With DFT (r2SCAN), we obtain for TiIn₂Br₂I₄ (#12) a formation energy from the elements of -0.99 eV atom⁻¹. With DFT-PBEsol, we obtain for In₃Cu₁₂Fe (#123) a net magnetization of 0.17 μB per atom. With DFT-PBEsol, we obtain for SnKCs₂OF₅ (#107) (remark: doubtful) a hole conductivity effective mass (directional harmonic mean) of 2.388 mₑ. Calculations on Cu₇Pt₅ (#8) (+1.5% (001) biaxial strain) with CHGNet 0.3.0 (machine-learned potential) yield an atomic volume of 13.7 A^3/atom. With SevenNet-l3i5 (machine-learned potential), we obtain for SrBa₂I₆ (#189) an isotropic shear modulus μ (Hill approximation) of 6.28 GPa, a Young's modulus (Voigt–Reuss–Hill average) of 17.27 GPa, a single-crystal elastic constant C11 of 29.79 GPa, a single-crystal elastic constant C12 of 21.89 GPa, a single-crystal elastic constant C13 of 19.43 GPa and a single-crystal elastic constant C33 of 26.08 GPa. When C4H3N3 (Pc) at ambient pressure is measured, the volume is 10.74 Å³/atom (158 K, diffraction). Calculations on C4H3N3 (Pc) (at 3 GPa) with HSE06+D3(BJ) yield an atomic volume of 9.1 A^3/atom. With PBE0, we obtain for WLiAgO₄ (#82) (constrained to the NaLiWO₄ lattice) a calculated VBM–CBM gap of 4.98 eV. With BEEF-vdW, we obtain for NiRu₃Zr₂Si₂Ge (#38) a formation energy from the elements of -0.60 eV atom⁻¹. Calculations on PtRhMo₂ (#65) with MACE-MPA-0 (machine-learned potential) (remark: without LO-TO splitting) yield an ω_max(Γ) of 208 cm-1. With DFT (r2SCAN), we obtain for GaZn₃Y₃La (#160) (ordered, space group R3m, 50% unlike pairs) a lattice parameter a of 5.106 Å, a c of 25.19 Å, a ρ_calc of 5.881 g/cm^3 and an average distance from each atom to its closest neighbor of 3.095 Å. With N12, we obtain for BiSnRb (#186) an atomic volume of 41.4 A^3/atom. With rVV10, we obtain for C₄H₉NO₂Se (#2) (+1% uniaxial strain parallel to [010]) (remark: doubtful) an electron band mass of 2.09 mₑ. Calculations on TiZr₃Ba₄O₁₂ (#123) (under 6 GPa pressure) with HSE03 yield a calculated VBM–CBM gap of 3.02 eV. With hybrid DFT (HSE06), we obtain for Sc2In2GaN5 (R-3m) an atomic volume of 11.4 A^3/atom. Calculations on ordered Mg₀.₆Hg₀.₄S (#119) with hybrid DFT (HSE06) yield a calculated direct band gap of 1.966 eV and a hole conductivity effective mass (directional harmonic mean) of 0.623 mₑ. Calculations on SiH₄ (#217) with revPBE0 yield a calculated direct band gap of 9.233 eV. With SG4, we obtain for Al₄GaN₂As₃ (#119) a min. optical phonon freq. at Γ (imag. as negative) of 58.86 cm-1. Calculations on AlZnSbSe (#160) with DFT-PBEsol yield a formation energy from the elements of -0.36 eV atom⁻¹. With HSE06+D3, we obtain for C6H14N2 (P21/c) (+0.75% biaxial strain in the (001) plane) an electron band mass of 1.24 mₑ. Calculations on Ce2N2Cl5 (Cmmm) (at 1 GPa) with DFT (r2SCAN) yield an atomic volume of 26.0 A^3/atom. With hybrid DFT (HSE06), we obtain for Zn₃Mg₃S₅Se (#1) (+2.4% uniaxial strain parallel to [100]) a lattice parameter a of 7.020 Å, a b-axis lattice constant of 6.864 Å, a c of 7.527 Å, a ρ_calc of 3.200 g/cm^3, an average distance from each atom to its closest neighbor of 2.391 Å and a d_min(Mg–first shell) of 2.433 Å. With SevenNet-0 (machine-learned potential), we obtain for SrHOF (#186) an atomic volume of 14.0 A^3/atom. Calculations on SnNiPt₂ (#123) with GAM yield a min. optical phonon freq. at Γ (imag. as negative) of 106.0 cm-1. With DFT-PBEsol, we obtain for Ni₂Ca₅Sr₃S₁₂ (#155) (under biaxial strain of -2.4% in the (112̄0) plane, other dimensions fixed) (remark: doubtful: the gap is so narrow that the bands may be inverted) a hole conductivity effective mass (directional harmonic mean) of 0.644 mₑ. With WC, we obtain for MgPb₄S₅ (#79) (remark: doubtful: it includes the strain energy of another functional's geometry) a formation energy from the elements of -0.83 eV atom⁻¹. Calculations on CdBaNaSb (#129) with DFT (r2SCAN) yield an atomic volume of 33.3 A^3/atom. With DFT (r2SCAN), we obtain for Au₅Ta (#65) a formation energy from the elements of 0.07 eV atom⁻¹. With DFT (r2SCAN), we obtain for MnAu2Al (Pmmm) a formation energy from the elements of -0.36 eV atom⁻¹. With SevenNet-0 (machine-learned potential), we obtain for AgNiCo₈ (#156) (+2% (112̄0) biaxial strain) an E(ε) − E(0) of 7.458 meV per atom and a mean in-plane stress (negative in compression) of 5.019 GPa. Calculations on C4H12Cl2CoN20 (P4nc) with hybrid DFT (HSE06) yield a net magnetization of 0.03 μB per atom. With BEEF-vdW, we obtain for In₃BP₃As (#38) a min. optical phonon freq. at Γ (imag. as negative) of -148.2 cm-1. Calculations on PtFe₃Zr₈ (#21) (sheared by +3.6% between the [001] and [010] axes) with OFR2 yield a density of states N(E) averaged over approximately EF ± 0.4 eV of 1.061 states/eV per atom.